DFT results

A two-dimensional structure of monoclinic BiSbSeTe$_2$ [C2/m, No. 12] (2-layer) was studied in PBE+D3(BJ), where its cleavage energy equals 0.43 J/m².
Within DFT (r2SCAN), the (11$\bar{2}$0) surface plane of rhombohedral PbSnSe$_2$ [R$\bar{3}$m, No. 166] (8.5 Å slab) (remark: doubtful: it includes the strain energy of another functional's geometry) is found to have a surface energy of 0.24 J/m².
Within DFT (PBEsol), orthorhombic In$_2$Al$_2$As$_2$PSb [Amm2, No. 38] is found to have a shear modulus (Hill average) of 30.39 GPa, a Young's modulus (Hill average) of 78.13 GPa, a highest zone-centre vibration of the computed cell of 355.7 cm⁻¹, an energy of mixing from In2Al2P3Sb and In2Al2As3Sb in the Amm2 structure of 6.156 meV/atom, a Poisson's ratio (Hill average) of 0.286 and a Vickers hardness (empirical estimate) of 4.588 GPa.
Neutral Mo on the Mg site in monoclinic MgMo$_4$Al [C2/m, No. 12] (36-atom simulation cell, with respect to the elemental phases) was studied in DFT (PBEsol), where its formation energy equals -0.69 eV.
Within EAM (force field), orthorhombic Fe$_3$Co$_2$ [Fmmm, No. 69] is found to have a bulk modulus of 184 GPa.
The (100) surface plane of orthorhombic TaTiRu$_2$ [Pmma, No. 51] (8.8 Å slab) was studied in DFT (PBE) (remark: doubtful: it includes the strain energy of another functional's geometry), where its surface energy equals 2.13 J/m².
Within DFT (r2SCAN), neutral S on the Ge site in monoclinic SnGeS$_3$Se [C2/m, No. 12] (24 atoms per supercell) (remark: doubtful: the k-points may have missed a band edge, or a crossing of bands) is found to have a computed widest gap near the Fermi level of 0.373 eV and a computed gap between filled and empty levels of 0.373 eV.
An Al atom occupying a Mg lattice site (next to 6 Se) in trigonal Mg$_3$SSe$_2$ [P$\bar{3}$m1, No. 164] (with 8.33% aluminum) was studied in DFT (r2SCAN), where its lattice constant a equals 3.800 Å, its lattice constant c equals 9.308 Å, its mean distance from the doped site to its 6 nearest neighbours equals 2.667 Å and its change in volume per atom equals -0.025 %.
AlB2-type TaB2 [P6/mmm] was studied in DFT (PBE) (remark: doubtful), where its density of states within about 0.4 eV of the Fermi level equals 0.319 states/eV per atom.
The (11-20) surface of MoP [P-6m2] (8.1 Å film) was studied in DFT (PBE), where its density of states within about 0.2 eV of the Fermi level equals 0.911 states/eV per atom.
The (11$\bar{2}$0) surface plane of anti-CdI2-type silver subfluoride (7.4 Å slab) was studied in DFT (PBEsol), where its work function equals 4.42 eV.
The (11$\bar{2}$0) surface plane of w-boron nitride [P6$_3$mc, No. 186] (10.2 Å slab) was studied in DFT (PBE), where its computed band gap equals 4.03 eV. In experiments on bulk BN (hexagonal, P63/mmc), the band gap is 6.4 eV (approximate).
Within PET-MAD-S 1.6 (machine-learned potential), monoclinic Si$_4$C$_3$Sn [Pm, No. 6] is found to have a formation energy of 0.59 eV per atom.
alpha-tin monoselenide was studied in DFT (LDA), where its volume equals 25.7 Å³ per atom. Experimentally, SnSe (Fm-3m) has a volume of 27.27 Å³/atom (diffraction).
Within PET-OMat-S (machine-learned potential), a neutral native Se interstitial in tetragonal In$_2$TeSe [P4/mmm, No. 123] (32-atom simulation cell, with respect to the elemental phases) is found to have a formation energy of 0.59 eV.
Within r2SCAN+D3(BJ), a two-dimensional structure of Ta$_2$MoO$_8$ (remark: doubtful) is found to have an electron affinity of 6.98 eV.